According to DFT (PBEsol), the Sr_{Y} defect in LaYAl2O6 (R32, no. 155) (1-in-4 replacement) has a unit cell dimension a of 5.322 Å, a c-axis length of 12.88 Å, an average bond length at the dopant site (3 nearest neighbors) of 2.462 Å and a relative change in mean atomic volume of 0.702 %.
According to DFT (PBEsol), Ge3Si3N8 (C2, no. 5) has a unit cell dimension a of 9.367 Å, a b-axis length of 6.639 Å and a c-axis length of 6.577 Å.
At the DFT (PBEsol) level, SnGeSb2Te5 (Cm, no. 8) shows a unit cell dimension a of 13.49 Å, a b-axis length of 6.100 Å, a c-axis length of 9.490 Å, a ρ of 6.371 g/cc, a mean NN distance of 2.905 Å and an interaxial angle β in the conventional cell of 134.3 deg. Experimentally, SnGeSb2Te5 (trigonal, P-3m1) has a density of 6.46 g/cm³ (X-ray density).
At the DFT (PBE) level, MnGa2O4 (Fd-3m, no. 227) shows a unit cell dimension a of 8.546 Å. Measurements on it find a = 8.435 Å (spinel, X-ray diffraction).
According to PBE+D3(BJ), NbSSe (P3m1) has a unit cell dimension a of 3.370 Å, a c-axis length of 5.909 Å, a ρ of 5.828 g/cc, a mean NN distance of 2.511 Å and an average layer-to-layer distance of 5.909 Å.
At the DFT (PBE) level, the Cd_{Li} defect in Li2AuP (P63/mmc, no. 194) (1-in-16 replacement) shows a unit cell dimension a of 4.316 Å, a c-axis length of 7.842 Å, an average bond length at the dopant site (11 nearest neighbors) of 2.897 Å and a relative change in mean atomic volume of 1.649 %.
According to DFT (PBEsol), Rb at the K position in KO₃Cl phase II (R3m, rhombohedral) (site fraction 1/7) has a unit cell dimension a of 5.755 Å, a c-axis length of 8.569 Å, an average bond length at the dopant site (9 nearest neighbors) of 3.011 Å and a relative change in mean atomic volume of 1.083 %.
At the DFT (r2SCAN) level, InAlN2 (Pmn21, no. 31) shows a unit cell dimension a of 3.295 Å, a b-axis length of 5.861 Å and a c-axis length of 5.281 Å.
According to DFT (PBEsol), Na2Cu4S3 (C2/m) has a unit cell dimension a of 15.97 Å, a b-axis length of 3.758 Å, a c-axis length of 10.11 Å and an interaxial angle β in the conventional cell of 108.0 deg. Experiment gives it a = 15.63, b = 3.86, c = 10.33 Å (diffraction, on the paper's own axes).
According to DFT (PBEsol), the Ga_{Si} defect in lonsdaleite Si (x_Ga = 2.78%) has a unit cell dimension a of 3.829 Å, a c-axis length of 6.359 Å and a relative change in mean atomic volume of 0.384 %.
At the DFT (PBE) level, CsTlI2 (P-3m1) shows a unit cell dimension a of 5.184 Å, a c-axis length of 9.020 Å, a ρ of 4.675 g/cc, a mean NN distance of 3.685 Å and a mean bond length at the Tl site for 6-fold coordination of 3.619 Å.
According to DFT (PBE), the Bi_{Ge} defect in rutile GeO2 (1-in-8 replacement) has a unit cell dimension a of 4.596 Å, a c-axis length of 2.991 Å, an average bond length at the dopant site (6 nearest neighbors) of 2.152 Å and a relative change in mean atomic volume of 7.976 %.